First-principles data

r2SCAN+rVV10 gives the (0001) CdI2-type RhTe₂ surface an E_surf of 0.41 J m⁻².
HSE06 predicts that Tm4Y3P3S6 (P31m) (remark: 4f levels left out) has a calculated electronic band gap of 1.09 eV.
r2SCAN+rVV10 predicts that the (010) surface of Be2AlSbTe2 (Imm2) has an E_surf of 0.69 J m⁻².
r2SCAN+rVV10 gives NbCl4 (I4/mmm) a net magnetic moment μ of 0.00 μB/atom.
r²SCAN predicts that osmium lead antimonide (Os₄PbSb₁₂) (Im3̄, #204) has a density of 9.71 g/cc, an energy relative to the most stable decomposition products of 46 meV atom⁻¹, a cohesive energy E_c of 3.84 eV atom⁻¹ and a density of states at the Fermi energy of 1.04 per eV per atom.
r2SCAN+rVV10 predicts that the (011̄1) facet of promethium cadmium fluoride (Pm₂Cd₃F₁₂) (P3̄, #147) has an E_surf of 0.93 J m⁻².
r²SCAN gives the (011̄2) facet of aluminum chromium vanadium oxide (Al₅Cr₂V₅O₁₈) (P3̄, #147) (remark: perhaps lowered by a distortion) an E_surf of 1.84 J m⁻².
r2SCAN+rVV10 predicts that intermetallic CdSnBi₂ (I4̄2d, #122) has a net magnetic moment μ of 0.00 μB/atom.
the study of a defect (r2SCAN, against HSE06's band edges) predicts that the H interstitial in Be₃S₂Se (Pmn2₁, #31) has a formation energy of the defect with the Fermi level at mid-gap, under growth conditions that favour it of 2.52 eV.
HSE06 gives magnesium nickel oxide (MgNiO₂) (P4/mmm, #123) a calculated smallest direct gap of 5.17 eV, a density of 5.22 g/cc and an energy relative to the most stable decomposition products of 6 meV atom⁻¹.
derived from HSE06, and from the study of doping limits (r2SCAN+rVV10, against HSE06's band edges) gives zinc titanium nitride (ZnTiN₂) (P2₁, #4) an energy span from the hole-doping limit to the electron-doping limit of 0.67 eV.
G₀W₀@r2SCAN (with r2SCAN's spin-orbit coupling added) gives GeO₅Te (P2₁/c, #14) a calculated minimum direct band gap (G0W0+SOC) of 3.04 eV and a calculated difference between the direct and fundamental band gaps (G0W0+SOC) of 0.07 eV.
r²SCAN predicts that SrPtO3 (P63cm) has a density of 7.85 g/cc, an energy relative to the most stable decomposition products of 17 meV atom⁻¹ and a cohesive energy E_c of 4.90 eV atom⁻¹.
r²SCAN predicts that intermetallic Ca₂HfRh₄Al (I4/mmm, #139) has a cell volume per atom of 17.3 Å³ per atom.
r²SCAN gives silver scandium tin telluride (Ag₄ScSn₃Te₈) (R3̄m, #166) a formation enthalpy of -0.35 eV atom⁻¹.
PBEsol gives intermetallic TaRh₆In₅ (Cmmm, #65) a density of 11.76 g/cc and a density of states at the Fermi energy of 0.37 per eV per atom.
r²SCAN gives intermetallic Ba₃Ag₈ (Immm, #71) a formation enthalpy of -0.22 eV atom⁻¹.
When CdIn2S4 (Fd-3m) is measured, the volume is 22.48 Å³/atom (diffraction). r²SCAN gives cadmium indium sulfide (CdIn₂S₄) (Imma, #74) a cell volume per atom of 23.2 Å³ per atom.
HSE06 predicts that sodium thallium oxide (NaTlO₂) (R3̄m, #166) has a formation enthalpy of -1.01 eV atom⁻¹.
r²SCAN gives Ru3Al2Si (Cmmm) a formation enthalpy of -0.76 eV atom⁻¹.
r2SCAN, against HSE06's band edges predicts that the H interstitial in zinc blende CSi has a donor ionization energy ΔE_D from the conduction band edge of 0.43 eV, an acceptor level above the VBM of 1.80 eV, a depth of the defect's deepest level from the nearer band edge of 0.43 eV and a formation energy of H_i⁺ at the VBM of 1.29 eV.
r²SCAN gives scandium aluminum tungsten oxide (ScAlW₃O₁₂) (P2₁3, #198) an elastic shear modulus of 26 GPa and an elastic modulus (E) of 67 GPa.
PBEsol gives AuBaIn₂KPt₃Tl₂ (Pm, #6) a density of 10.79 g/cc, an energy relative to the most stable decomposition products of 78 meV atom⁻¹ and a density of states at the Fermi energy of 0.47 per eV per atom.
HSE06, as a correction to r2SCAN+rVV10 predicts that the (0001) Bi₉Ca₄CdO₃₀Sb surface (P3, #143) has an ionisation potential at the HSE06 level of 8.93 eV and an E_vac − E_CBM (HSE06, most stable face) of 6.54 eV.
As measured, Hf2La2O7 (Fd-3m) has a density of 7.84 g/cm³ (pyrochlore). As measured, Hf2La2O7 (Fd-3m) has a band gap of 5.6 eV (film, photoconductivity). HSE06 gives pyrochlore Hf₂La₂O₇ a calculated smallest direct gap of 5.95 eV, a bandgap calculated with spin–orbit coupling (SOC) of 5.87 eV, a density of 7.95 g/cc and an energy relative to the most stable decomposition products of -66 meV atom⁻¹.
r2SCAN+rVV10, with faces that a learned potential relaxed and DFT didn't predicts that magnesium indium tin antimonide (MgIn₂SnSb₄) (I4̄2m, #121) has a 5 nm particle formation energy from slabs optimized with a machine learning potential rather than DFT of -0.021 eV atom⁻¹.
r²SCAN predicts that the H interstitial in intermetallic Sc₆Cu₂₃ (Fm3̄m, #225) (remark: in a cell of 29 atoms) has a H binding energy (one added atom) of 0.73 eV and a partial atomic volume of a single added H atom of -1.2 Å³.
r²SCAN predicts that the (010) facet of calcium neodymium ruthenium oxide (CaNd₃Ru₄O₁₂) (Pm, #6) has an E_surf of 1.54 J m⁻².
r2SCAN+rVV10 predicts that lithium vanadium sulfide (Li₂VS₂) (P3̄m1, #164) has a density of 2.82 g/cc, an energy relative to the most stable decomposition products of 79 meV atom⁻¹ and a cohesive energy E_c of 4.23 eV atom⁻¹.
HSE06 predicts that barium strontium molybdenum oxide (Ba₂SrMoO₆) (P2₁/c, #14) has a calculated smallest direct gap of 3.69 eV.
r²SCAN predicts that yttrium rhenium silicide (YRe₄Si₂) (P4₂/mnm, #136) (ISPIN = 1) has a cell volume per atom of 15.9 Å³ per atom.
a search for hops corrected in HSE06 (with a learned potential, which alone relaxed some or all structures) gives dysprosium protactinium oxide (DyPaO₄) (R3̄m, #166) a copper interstitial migration energy along the most favorable pathway (HSE06) of 1.38 eV.